According to DFT (r2SCAN), orthorhombic Pb₃HfTi₂O₉ (space group Cmmm) (2 GPa) has a mean atomic volume of 12.7 Å³/atom.
According to r2SCAN+rVV10, rhombohedral Si₂C₃ (space group R3m) has a mean atomic volume of 9.9 Å³/atom.
According to DFT-PBEsol, D022 VPt₃ has a mean atomic volume of 14.4 Å³/atom. Measurements on VPt3 (I4/mmm) find a volume of 14.58 Å³/atom (diffraction).
According to DFT (LDA), cubic Laves phase HfZn₂ has a mean atomic volume of 14.9 Å³/atom. In the lab, it shows a volume of 16.34 Å³/atom (diffraction).
At the MACE-MPA-0 (machine-learned potential) level, tetragonal GdPtSn₂ (space group P4/mmm) shows a mean atomic volume of 22.6 Å³/atom.
At the DFT-PBEsol level, tetragonal PbGeSi₄N₈ (space group I4̄) shows a mean atomic volume of 11.0 Å³/atom.
According to MACE-MPA-0+D3(BJ) (machine-learned potential), trigonal In₆P₃As₂Sb (space group P3m1) (-1.5% (0001) biaxial strain) has a mean atomic volume of 27.6 Å³/atom.
At the DFT-PBEsol level, rhombohedral Ga₃AlP₃As (space group R3m) (-1.5% (112̄0) biaxial strain) shows a mean atomic volume of 20.3 Å³/atom.
At the DFT (LDA) level, orthorhombic Y₂Sc₅InN₈ (space group Cmmm) shows a mean atomic volume of 11.9 Å³/atom.
At the vdW-DF-cx level, cubic PdNiSi (space group F4̄3m) shows a mean atomic volume of 14.3 Å³/atom.
According to DFT-PBEsol, monoclinic Ti₂GeSi₃ (space group C2) (-1.5% (001) biaxial strain) has a mean atomic volume of 13.9 Å³/atom.
At the DFT-PBEsol level, rhombohedral Cd₅S₃Se₂ (space group R3m) (+1% (0001) biaxial strain) shows a mean atomic volume of 26.3 Å³/atom.